DFT results

r²SCAN run on PbLa2Te4 (lead lanthanum telluride) (I-42d, #122), (112)-oriented surface finished: surface energy = 0.37 J/m2
r²SCAN run on Cu2MgSiS4 (I-42m, #121) finished: formation enthalpy = -0.85 eV per atom
RPBE run on Sc6In2O (Fm-3m), (100) surface (remark: on the Sc4O side of (100), next to Sc) finished: RPBE activation energy for NH3 dissociation from the gas phase = 0.09 eV, RPBE activation energy for NH3* dissociation = 0.76 eV, RPBE transition-state energy for NH3 dissociation = 0.086 eV, RPBE energy of NH3 fragments coadsorbed on neighboring sites = -2.39 eV
r2SCAN+U run on Li12Fe4(HPO4)3(NO3)(PO4)4(OH) (P1, #1) finished: calculated density = 3.05 g/cm3, energy above the lowest-energy combination of other phases = 108 meV atom⁻¹
r²SCAN run on intermetallic Mn2Fe3Ga3 (Pmmm, #47) finished: volume per atom = 12.9 Å3/atom
LDA run on La4B6O15 (C2/c, #15) finished: formation enthalpy = -3.30 eV per atom
r²SCAN run on intermetallic Li2Mg6Al (C2/m, #12) finished: volume per atom = 20.4 Å3/atom
r2SCAN+rVV10 run on Cs2Zn3SnP4 (cesium zinc tin phosphide) (Ibam, #72), (001)-oriented surface, against: CdTe finished: ionization energy (IE) calculated with a semilocal XC functional = 1.68 eV, semilocal EA = 1.21 eV
r²SCAN run on Ca2AlGe2 (calcium aluminum germanide) (Ibam, #72) finished: formation enthalpy = -0.54 eV per atom
r2SCAN+rVV10 run on Ga4SnSb2Te (I-42m), interstitial Al finished: change in total magnetic moment of the cell on adding one Al atom = 0.00 μ_B
r2SCAN, against HSE06's band edges run on MgAl2GeN4 (I-42m, #121), Se interstitial defect finished: depth of the donor charge transition level from the CBM = 2.32 eV, acceptor CTL w.r.t. VBM = 4.26 eV, depth of the defect's deepest level from the nearer band edge = 2.32 eV
HSE06 run on RbHgI3 (rubidium mercury iodide) (P2_1/c, #14) finished: calculated E_gap = 3.08 eV
r2SCAN+rVV10 run on alpha-LaB3O6 finished: volume per atom = 10.4 Å3/atom; vs experimental value: volume 10.60 Å³/atom (diffraction)
HSE06 with independent particles, at long wavelengths run on β-SiC, wavelength: 589 finished: HSE06 independent-particle refractive index in the long-wavelength limit = 2.44, static birefringence Δn (HSE06, IPA) = 0.000; vs experimental value: refractive index 2.647 (β, at 589 nm); SiC (moissanite, P63mc): size of the birefringence 0.043 (synthetic)
r2SCAN+rVV10 run on Li2In2SiSe6 (010) surface (Cc, #9) finished: semilocal EA = 4.50 eV, ionization energy (IE) calculated with a semilocal XC functional = 6.45 eV
r²SCAN run on defect chalcopyrite MnGa2Se4 finished: lowest antisite pair formation energy = 0.36 eV
G0W0 from r2SCAN run on Ca2SnO4 (Pbam) finished: calculated difference between the direct and fundamental G0W0 band gaps without excitonic effects = 0.03 eV
r²SCAN run on intermetallic Mg2Pt2Ga (013) surface (Immm, #71) finished: work function = 3.80 eV
evGW0 from r2SCAN run on pyrite-type MgSe2 finished: minimum direct band gap (evGW0) = 3.60 eV
r²SCAN run on Ba4Cu40P16N (P1), no spin finished: formation enthalpy = -0.25 eV per atom
r²SCAN run on TiGa4C4 (titanium gallium carbide) (P-3m1, #164) finished: volume per atom = 11.8 Å3/atom
r²SCAN run on NiZnSb2 (nickel zinc antimonide) (P-3m1, #164) finished: calculated E_gap = 0.00 eV
r²SCAN run on NaCu7Ga8O16 (sodium copper gallium oxide) (P1, #1), (-111)-oriented surface (remark: may be polar) finished: surface energy = 0.88 J/m2
r2SCAN+rVV10 run on SnSbTe3 (R3m, #160) finished: volume per atom = 32.1 Å3/atom